Computed values

1. Cs4SeTe in R-3m: r2SCAN+D3(BJ) heat of formation -1.26 eV atom⁻¹
2. Ca2SeF2 in Fmmm, no. 69: PBE0 V/N 17.6 Å³/atom
3. 1T-VSe2 in P-3m1, -1% uniaxial strain along [0001]: rVV10 lowest q = 0 optical phonon frequency ν_opt (minus sign if imaginary) 136.1 cm⁻¹
4. calcia in P63/mmc, no. 194: WC (remark: doubtful: it includes the strain energy of another functional's geometry) ΔE relative to the B1 phase 93.51 meV/atom
5. tin sesquiselenide in P-3m1, no. 164: rVV10 compression modulus 40 GPa
6. Pb3SeO4I2 in Amm2: DFT-r2SCAN directionally averaged hole effective mass (harmonic mean) 0.791 m_e
7. Ru4GeSi3 in R3, no. 146, at p = 2 GPa: TASK calculated bandgap 0.23 eV
8. GaInTi6 in P-6m2, no. 187: DFT-HSE06 lowest q = 0 optical phonon frequency ν_opt (minus sign if imaginary) 115.8 cm⁻¹
9. gamma-indium monoselenide: DD-RSH-CAM calculated Eg (direct) 1.501 eV [observed: smallest direct gap = 1.35 eV (rhombohedral)]
10. GaSF in R3m, at 8 GPa: HSE06+BSE index of refraction n at a wavelength of 589 nm accounting for electron-hole attraction 2.264
11. Hf2Na2O5 in C2/m, no. 12, +1.5% [100] uniaxial strain: DFT-r2SCAN first-shell O bond distance (max.) 2.625 angstrom
12. chalcopyrite silver gallium diselenide: DFT-HSE06 calculated bandgap 1.39 eV [observed: band gap = 1.83 eV (direct)]
13. Co2VTiSb2 in P-4m2, no. 115: optB86b-vdW heat of formation -0.41 eV atom⁻¹
14. SnCGeSi5 in Pmm2, no. 25, +6.75% shear, axes [001] and [010]: DFT-PBEsol calculated bandgap 0.00 eV
15. GeAs2Te4 in R-3m, no. 166, (0001) plane strained biaxially by +1.2%: DFT (LDA) E_strain 2.213 meV/atom, half-trace of the in-plane stress tensor (compression negative) 1.096 GPa
16. Ga2ZnGeN4 in I-42m, no. 121: PET-MAD-S 1.6+D3(BJ) (machine-learned potential) V/N 11.2 Å³/atom
17. CuPt2Mo in P4/mmm, no. 123: DFT-HSE06 V/N 14.2 Å³/atom
18. MoWS2Se2 in P-6m2, no. 187: optB88-vdW calculated bandgap 0.81 eV [observed: MoWS2Se2 (alloy, P63/mmc): optical gap = 1.74 eV (nanostructure, UV-Vis absorbance)]
19. L12 Pt3Cu in Pm-3m: rSCAN heat of formation -0.13 eV atom⁻¹
20. Ga3Al2P3Sb2 in Imm2, -3% biaxial strain in the (001) plane: PBE0 calculated Eg (direct) 1.675 eV
21. AlAg6Mg in P4/mmm, no. 123: DFT-r2SCAN calculated bandgap 0.00 eV
22. Rb2AsOF5 in I4mm, no. 107, (110) plane strained biaxially by +0.5%: SevenNet-l3i5 (machine-learned potential) E_strain 0.069 meV/atom, half-trace of the in-plane stress tensor (compression negative) 0.115 GPa
23. AlSc2Cs3Sb3H3 in R3, no. 146: DFT-r2SCAN crystal density 3.802 g/cc, avg. NN distance rNN 2.317 angstrom, cell parameter a 8.166 angstrom, unit cell dimension c 20.05 angstrom, mean Cs-site bond distance (CN = 3) 2.976 angstrom
24. GaAl2P3 in R3, no. 146: DFT-PBEsol (remark: without LO-TO splitting) maximum zone-center phonon frequency (no LO-TO splitting) 434 cm⁻¹
25. Nb2TaN3 in P63mc, no. 186: MACE-MPA-0 (machine-learned potential) heat of formation -0.80 eV atom⁻¹
26. Cu4SrP2 in R-3m, no. 166: PET-OMat-S (machine-learned potential) lowest q = 0 optical phonon frequency ν_opt (minus sign if imaginary) 78.52 cm⁻¹
27. Tl2MgSiSe4 in I-42m, no. 121: GLLB-SC directionally averaged hole effective mass (harmonic mean) 0.698 m_e
28. Al5P2As2Sb in R3m, no. 160: PET-OMat-S (machine-learned potential) lowest q = 0 optical phonon frequency ν_opt (minus sign if imaginary) 43.74 cm⁻¹
29. PdAuIn2 in P4/mmm: DFT (LDA) V/N 17.8 Å³/atom
30. Pb2ZnSn3Se6 in C2/m, on the lattice of Pb2CdSn3Se6: DFT-HSE06 calculated Eg (direct) 0.951 eV
31. Mo2WS5Se in P3m1, no. 156: GFN1-xTB (tight binding) (remark: doubtful: it relaxed to a cell whose proportions differ from the given one's by over 8%; without LO-TO splitting) maximum zone-center phonon frequency (no LO-TO splitting) 440 cm⁻¹
32. gray antimony (Sb), +3.38% shear, axes [1-100] and [0001]: DFT-HSE06 calculated bandgap 0.00 eV [observed: unstrained Sb (amorphous): band gap = 0.1 eV]